Calculated properties

LaPdIn2 in Fm-3m by r2SCAN meta-GGA -> density of states N(E) averaged over approximately E$_F$ ± 0.4 eV 0.466 states/eV per atom
CdGaAlSeS$_2$Te in No. 1 by DFT (PBEsol) -> static k value 10.3
SrBa$_3$S$_4$ in No. 123 by r²SCANh -> calculated bandgap energy 3.17 eV
ZrSi$_4$C$_5$ in No. 156 by r2SCAN meta-GGA (remark: doubtful) -> static k value 14.0
AgCu$_2$AsTe$_4$ in No. 121, (001) in-plane biaxial strain of +0.8% by DFT (PBEsol) -> density of states N(E) averaged over approximately E$_F$ ± 0.2 eV 0.305 states/eV per atom, strain energy 0.593 meV per atom, mean in-plane normal stress in the tension-positive convention 0.433 GPa
A7 P by DFT (PBEsol) -> V/N 15.1 Å³ per atom; vs expt.: P (Cmce): volume 19.03 Å³/atom (293 K, diffraction)
AcSBr in No. 129 by vdW-DF2 -> electron band mass 0.66 mₑ
WTaRu$_6$ in No. 187 by PBEsol+DMFT -> maximum long-time d-shell magnetic moment in the paramagnetic phase 0.134 μ_B, max. instantaneous d moment 1.545 μ_B, quasiparticle mass renormalization 1.133
SrSe3 in Pc by PET-MAD-S 1.6 (machine-learned potential) -> formation energy per atom -1.14 eV per atom
SrAl4S7 in C2/c by r2SCAN meta-GGA -> static k value 9.0
Fe$_8$Co$_2$SnSi in No. 139 by DFT (PBEsol) -> formation energy per atom -0.01 eV per atom
wurtzite ZnO in P63mc by PET-OMat-S (machine-learned potential) -> V/N 12.4 Å³ per atom; vs expt.: volume 11.80 Å³/atom (diffraction)
Ta5Pt in C2/m, +0.75% biaxial strain in the (100) plane by SevenNet-0 (machine-learned potential) -> lowest zone-center optical phonon frequency (negative if imaginary) 48.24 cm^-1
Au2HgGeTe4 in I-42m by HSE06 hybrid DFT -> V/N 31.6 Å³ per atom
Cd$_4$HgSSeTe$_3$ in No. 8 by SevenNet-0 (machine-learned potential) -> Voigt–Reuss–Hill shear modulus 9.71 GPa, Hill-averaged Young's modulus 26.67 GPa, maximum zone-centre vibrational frequency of the computational cell 225.9 cm^-1, mixing enthalpy with respect to Cm Cd$_5$SSeTe$_3$ and Cm Hg$_5$SSeTe$_3$ -10.29 meV per atom, polycrystalline Poisson's ratio ν (Hill average) 0.374, longitudinal sound speed in the polycrystalline material 2.887 km s⁻¹
Mn$_2$AsPSe$_8$ in No. 2 by vdW-DF-cx (remark: doubtful: it includes the strain energy of another functional's geometry) -> mixing enthalpy with respect to C2/m MnAsSe$_4$ and C2/m MnPSe$_4$ 2.463 meV per atom